Computed values

- TiCu$_{3}$CsSe$_{4}$ (space group P2$_{1}$/m): HSEsol E$_{f}$ -0.91 eV/atom
- FeCuBaF$_{6}$ (space group P2$_{1}$2$_{1}$2$_{1}$): r2SCAN+U maximum local magnetic moment 3.43 μ_B, magnetization 0.00 T, magnetic energy difference ΔE = E$_{other}$ − E$_{FM}$ (lowest-energy other order) -6 meV per magnetic atom
- ScCoNiZnO$_{5}$ (space group P3m1): r2SCAN+U (remark: the magnetic order is undecided) maximum local magnetic moment 1.72 μ_B, magnetization 0.00 T
- AgRbF$_{3}$ (space group Pm-3m), (110) facet: r²SCAN E$_{surf}$ 0.41 J m-2
- SrY2Te4 (space group C2/m): AFQMC on cohesion (with the RPA's size correction) cohesive energy from auxiliary-field quantum Monte Carlo 4.62 eV/atom, correlation fraction of the cohesive energy (E$_{coh}$^corr/E$_{coh}$) 30 %
- Fe$_{8}$La$_{21}$C$_{12}$Sb$_{7}$ (space group Fm-3m): r²SCAN mass density 6.42 g/cm3, energy above the convex hull of competing phases -66 meV per atom, atomisation energy per atom 5.45 eV/atom, density of states at the Fermi level 0.44 per eV per atom
- Ti3VNi2 (space group Fd-3m), double counting: fixed, bands: pbesol, kelvin: 600: PBEsol+DMFT at 600 K with a fixed double counting, paramagnetic gap in the paramagnetic DMFT spectral function 0.0 eV, mass enhancement m*/m from DFT+DMFT 1.32, Sommerfeld coefficient γ per formula unit from DMFT 24.9 mJ/(mol K²), largest long-lived local moment along one axis in paramagnetic DMFT 0.39 μ_B, highest DMFT-calculated instantaneous local moment along the quantization axis 1.96 μ_B
- Mo$_{2}$N (space group I4$_{1}$/amd): r²SCAN E$_{f}$ -0.32 eV/atom; vs experiment: formation enthalpy = -81.9 kJ/mol (at 298 K, by combustion calorimetry)